First-principles data

Crystal	Space group	System	Method	Remark	Result	lab value
silver gold antimonide (Ag3Au3Sb2)	No. 160	P = 16 GPa	r2SCAN+D4	-	density of states within about 0.2 eV of the Fermi level 0.341 states/eV per atom	-
ordered HgTe0.5S0.5	No. 166	-	GGA-PBE	-	density of states within about 0.2 eV of the Fermi level 0.525 states/eV per atom; mean Fermi velocity 5.624 10⁵ m/s	-
gold indium hydride (AuInH4)	No. 65	P = 4.5 GPa	GGA-PBEsol	-	density of states within about 0.2 eV of the Fermi level 0.123 states/eV per atom	-
Ti4CoAlN2	P-6m2	-	GGA-PBEsol	-	density of states within about 0.2 eV of the Fermi level 0.726 states/eV per atom	-
Ru7Ni3	Amm2	-0.8% biaxial strain in the (100) plane	r2SCAN meta-GGA	-	density of states within about 0.2 eV of the Fermi level 1.026 states/eV per atom; energy relative to the unstrained cell 3.266 meV/atom; mean in-plane stress, positive in tension -5.081 GPa	-
hafnium zirconium titanium nitride (HfZrTi2N4)	No. 47	-	SCAN	-	density of states within about 0.2 eV of the Fermi level 0.402 states/eV per atom	-
tantalum molybdenum carbide (TaMoC2)	No. 123	-1% axial strain in the [110] direction	r2SCAN+D3(BJ)	-	density of states within about 0.2 eV of the Fermi level 0.444 states/eV per atom; energy relative to the unstrained cell 2.335 meV/atom; uniaxial stress, positive in tension -7.157 GPa	-
SSiTe3	No. 8	-	r2SCAN meta-GGA	-	density of states within about 0.2 eV of the Fermi level 0.298 states/eV per atom	-
platinum silicide (PtSi)	No. 198	-	GGA-PBEsol	-	density of states within about 0.2 eV of the Fermi level 0.211 states/eV per atom	-
N3PW	No. 38	(010) in-plane biaxial strain of -1%	GGA-PBEsol	doubtful	density of states within about 0.2 eV of the Fermi level 0.118 states/eV per atom	-
Ba2SrIrO6	Fm-3m	-3% uniaxial strain along [001]	GGA-PBEsol	not the ground state; doubtful	density of states within about 0.2 eV of the Fermi level 0.365 states/eV per atom; largest spin moment on one atom 1.321 μB; energy relative to the unstrained cell 0.675 meV/atom	-
Co3Ni3Cd2N2	Pmmm	+4.5% uniaxial strain along [100]	AM05	-	density of states within about 0.2 eV of the Fermi level 0.911 states/eV per atom; spin polarisation near the Fermi level -43.10 %; largest spin moment on one atom 1.054 μB	-
intermetallic Ag3Cu3Sn2	No. 25	-	AM05	-	density of states within about 0.2 eV of the Fermi level 0.270 states/eV per atom	-
intermetallic Ru3Co	No. 25	-	BLYP	-	density of states within about 0.2 eV of the Fermi level 1.121 states/eV per atom; mean Fermi velocity 3.620 10⁵ m/s; spin polarisation near the Fermi level -0.86 %; largest spin moment on one atom 0.741 μB	-
bismuth iron aluminum oxide (Bi2FeAlO6)	No. 12	-	LAK	-	density of states within about 0.2 eV of the Fermi level 0.245 states/eV per atom; spin polarisation near the Fermi level -48.98 %	-
cobalt (Co)	No. 225	-	GGA-PBE	-	density of states within about 0.2 eV of the Fermi level 1.168 states/eV per atom; mean Fermi velocity 3.745 10⁵ m/s; spin polarisation near the Fermi level -73.74 %; shear modulus (Hill average) 102.8 GPa; Young's modulus (Hill average) 266.1 GPa; elastic constant C11 297.1 GPa	Young's modulus = 199.7 GPa (β (fcc), 298 K), C11 = 225 GPa (298 K); Co (P63/mmc): shear modulus = 76.5 GPa
intermetallic Ag3Al	No. 139	-	GGA-PBEsol	-	density of states within about 0.2 eV of the Fermi level 0.313 states/eV per atom; mean Fermi velocity 10.50 10⁵ m/s	-
gamma-titanium monohydride	No. 131	-	GGA-PBEsol	-	density of states within about 0.2 eV of the Fermi level 0.555 states/eV per atom	-
tantalum titanium carbide (TaTiC2)	No. 166	-	GGA-PBEsol	-	density of states within about 0.2 eV of the Fermi level 0.302 states/eV per atom; mean Fermi velocity 6.637 10⁵ m/s	-
intermetallic WMo2	No. 69	-	PW91	-	density of states within about 0.2 eV of the Fermi level 0.556 states/eV per atom; mean Fermi velocity 7.548 10⁵ m/s	-
BCV	No. 187	-	DFT-LDA	-	density of states within about 0.2 eV of the Fermi level 0.639 states/eV per atom; mean Fermi velocity 4.451 10⁵ m/s	-
intermetallic Ni2CoIn3	No. 65	-	rSCAN	doubtful: the average over energy may be far from the value at the Fermi level itself, and can even change the other way	density of states within about 0.2 eV of the Fermi level 0.564 states/eV per atom	-
intermetallic BaAg2Ga	No. 166	(0001) in-plane biaxial strain of +1.5%	GGA-PBEsol	-	density of states within about 0.2 eV of the Fermi level 0.579 states/eV per atom; energy relative to the unstrained cell 4.123 meV/atom; mean in-plane stress, positive in tension 1.630 GPa	-
platinum nickel silicide (Pt2NiSi6)	No. 71	-	LDA+SOC	-	density of states within about 0.2 eV of the Fermi level 0.270 states/eV per atom	-